HSEsol gives BrCuSe$_{3}$ (space group Pmna) an a-axis length of 14.183 angstrom, a b-axis lattice constant of 4.625 angstrom and a length of lattice vector c of 7.552 angstrom. When BrCuSe3 (Pmna) is measured, a = 14.363, b = 4.488, c = 7.696 Å (diffraction, on the paper's own axes).
PBE predicts that BaCuO$_{5}$Tm$_{2}$ (space group Pnma) (remark: 4f moments left out) has a spin magnetic moment of Cu of 0.54 μ_B.